{"formula": "V3Mn4Si", "sg": "#47", "xc": "DFT (r2SCAN)", "remark": "doubtful", "net spin moment [μB per atom]": 0.62}
{"formula": "CaHgGe", "sg": "#129", "xc": "DFT (r2SCAN)", "density [g/cm3]": 7.175, "mean NN distance [Å]": 2.948, "a-axis length [Å]": 4.487, "lattice constant c [Å]": 7.203, "minimum distance from Hg to any other atom [Å]": 2.888}
{"formula": "CoFeBi2O8", "sg": "#65", "case": "(100) biaxial strain, ε = +1.5%", "xc": "MACE-MPA-0 (machine-learned potential)", "mean atomic volume [Å³ per atom]": 12.7}
{"formula": "LaNiAs2", "sg": "#129", "xc": "DFT (PBEsol)", "mean atomic volume [Å³ per atom]": 19.7}
{"formula": "Fe3PtNi4", "sg": "#47", "case": "+1% uniaxial strain parallel to [100]", "xc": "WC", "electronic density of states near the Fermi level (within about 0.2 eV) [states/eV per atom]": 0.874, "spin polarization ratio near the Fermi energy [%]": -56.65, "largest local spin magnetic moment μ_spin [μB]": 2.845}
{"formula": "Na2CuBr4", "sg": "#65", "xc": "hybrid DFT (HSE06)", "net spin moment [μB per atom]": 0.14}
{"formula": "Cu3AgNb4O12", "sg": "#1", "case": "under 7.5 GPa pressure", "xc": "PET-OMat-S (machine-learned potential)", "mean atomic volume [Å³ per atom]": 11.3}
{"formula": "CeIr3B", "sg": "#221", "xc": "SevenNet-l3i5 (machine-learned potential)", "mean atomic volume [Å³ per atom]": 15.7}
{"formula": "CaNiSi2", "sg": "#194", "xc": "hybrid DFT (HSE06)", "polycrystalline shear wave velocity [km s⁻¹]": 3.616, "elastic-constant Debye temperature TD [K]": 462.5}
{"formula": "KAuH2S2", "sg": "#6", "case": "using the RbAuH2S2 cell parameters", "xc": "HSE06@PBE", "calculated direct gap Eg,dir [eV]": 2.277}
{"formula": "C24H14N2O2Te2", "sg": "#14", "xc": "r²SCAN+D3(BJ)", "formation energy [eV per atom]": -0.02}
{"formula": "ordered Cd0.25Zn0.75S0.5Se0.5", "sg": "#35", "xc": "HLE17", "reciprocal of the direction-averaged inverse hole effective mass [m_e]": 0.469}
{"formula": "PbSnO3", "sg": "Fd-3m", "case": "at 6 GPa", "xc": "PET-OMAD-S (machine-learned potential)", "mean atomic volume [Å³ per atom]": 14.3, "experimental value": "PbSnO3 (Fd-3m) at ambient pressure: volume = 15.39 Å³/atom (diffraction)"}
{"formula": "Zr4HfCrN6", "sg": "#12", "xc": "MACE-MPA-0 (machine-learned potential)", "K0 [GPa]": 163}
{"formula": "Mo2VSe2Te4", "sg": "#156", "xc": "hybrid DFT (HSE06)", "largest local spin magnetic moment μ_spin [μB]": 1.386}
{"formula": "Nb3Al2Mo4", "sg": "#164", "case": "uniaxially strained by -4.5% along [1-100], zero transverse strain", "xc": "DFT (PBEsol)", "calculated Eg [eV]": 0.00}